CdNiC2O6 in R-3, #148, under biaxial strain of +2% in the (0001) plane, other dimensions fixed; DFT-HSE06 (remark: without LO-TO splitting); top zone-centre optical mode 1434 cm⁻¹
Ba2CaNbO6 in C2/m, #12, uniaxial strain ε = -1.5% along [100]; DFT-PBEsol (remark: without LO-TO splitting); top zone-centre optical mode 740 cm⁻¹
LiAlSe2O8 in C2/m, #12; DFT-r2SCAN (remark: without LO-TO splitting); top zone-centre optical mode 1000 cm⁻¹
Cu2AlBS4 in I-4; HISS (remark: without LO-TO splitting); top zone-centre optical mode 665 cm⁻¹
SnGe5C2 in R3m, #160; DFT-r2SCAN (remark: without LO-TO splitting); top zone-centre optical mode 860 cm⁻¹
MnFe7 in Fm-3m, #225, same cell size and shape as MnNi7; DFT-PBEsol (remark: doubtful; without LO-TO splitting); top zone-centre optical mode 255 cm⁻¹
Cu7Si in Fm-3m, #225; MACE-MPA-0 (machine-learned potential) (remark: without LO-TO splitting); top zone-centre optical mode 266 cm⁻¹
A15 Nb3Au, (111) in-plane biaxial strain of +3%; DFT-HSE06 (remark: without LO-TO splitting); top zone-centre optical mode 222 cm⁻¹
Zr2MoRu in Fm-3m, #225; DFT-PBEsol (remark: without LO-TO splitting); top zone-centre optical mode 209 cm⁻¹
Nb2Ru3Sn2 in R3m; DFT-r2SCAN (remark: without LO-TO splitting); top zone-centre optical mode 236 cm⁻¹
Ta4W3 in I4/mmm, #139; DFT-PBEsol (remark: without LO-TO splitting); top zone-centre optical mode 190 cm⁻¹
RbIF in I4/mmm, #139; DFT-HSE06 (remark: without LO-TO splitting); top zone-centre optical mode 254 cm⁻¹
CaMgScIn in F-43m; DFT (LDA) (remark: without LO-TO splitting); top zone-centre optical mode 235 cm⁻¹
Fr2LaInI6 in Fm-3m; DFT-r2SCAN (remark: without LO-TO splitting); top zone-centre optical mode 132 cm⁻¹
WAlB4 in P6/mmm, #191; DFT-PBEsol (remark: without LO-TO splitting); top zone-centre optical mode 903 cm⁻¹
VHfCN in P4/nmm; MACE-MPA-0 (machine-learned potential) (remark: without LO-TO splitting); top zone-centre optical mode 666 cm⁻¹
Cs2KRbAu4Se4 in Imm2, -2% uniaxial strain along [100]; DFT-r2SCAN (remark: without LO-TO splitting); top zone-centre optical mode 229 cm⁻¹
Na2TlPO4 in Imm2; MACE-MPA-0 (machine-learned potential) (remark: without LO-TO splitting); top zone-centre optical mode 955 cm⁻¹
Ba4SeS2Te in Pmmm, #47, uniaxial strain ε = +1% along [001]; DFT-PBEsol (remark: without LO-TO splitting); top zone-centre optical mode 191 cm⁻¹
ZrPdNiSn in F-43m, #216; DFT-HSE06 (remark: without LO-TO splitting); top zone-centre optical mode 178 cm⁻¹
Rb2VI3F in Immm, #71, same cell size and shape as K2VI3F; DFT-r2SCAN (remark: without LO-TO splitting); top zone-centre optical mode 335 cm⁻¹
NaLiCdTiO4 in I-4, +3% biaxial strain in the (001) plane; DFT-PBEsol (remark: without LO-TO splitting); top zone-centre optical mode 716 cm⁻¹
Sr4Cu2N in I4/mmm, #139; DFT-PBEsol (remark: without LO-TO splitting); top zone-centre optical mode 283 cm⁻¹
HfSi3CGe3 in Pmm2, #25; DFT-HSE06 (remark: without LO-TO splitting); top zone-centre optical mode 681 cm⁻¹
Mg2CdZn3S6 in P3m1, #156; DFT-r2SCAN (remark: without LO-TO splitting); top zone-centre optical mode 411 cm⁻¹
Ba4CaTe5 in I4/mmm, #139; DFT-r2SCAN (remark: without LO-TO splitting); top zone-centre optical mode 165 cm⁻¹
YBi3O4Se2 in Amm2, #38, under biaxial strain of +1% in the (001) plane, other dimensions fixed; DFT-PBEsol (remark: without LO-TO splitting); top zone-centre optical mode 509 cm⁻¹
Bi4S3OCl4 in P3m1; r²SCAN+rVV10 (remark: without LO-TO splitting); top zone-centre optical mode 347 cm⁻¹
Cu2NiSn in P4/mmm, #123; MACE-MPA-0 (machine-learned potential) (remark: without LO-TO splitting); top zone-centre optical mode 205 cm⁻¹
zinc blende SiGe, under biaxial strain of +2.4% in the (110) plane, other dimensions fixed; PET-MAD-S 1.6 (machine-learned potential) (remark: without LO-TO splitting); top zone-centre optical mode 396 cm⁻¹; vs expt.: Si0.5Ge0.5 (diamond-type random alloy, Fd-3m): highest zone-centre phonon 490 cm⁻¹ (film, 300 K, Raman scattering)
Al2Si2O7 in C2/m, #12; r²SCAN+D3(BJ) (remark: without LO-TO splitting); top zone-centre optical mode 1283 cm⁻¹
Sr3Ga2SnSi in Imm2, #44, strained +0.75% in shear between [001] and [100]; PET-OMAD-S (machine-learned potential) (remark: without LO-TO splitting); top zone-centre optical mode 277 cm⁻¹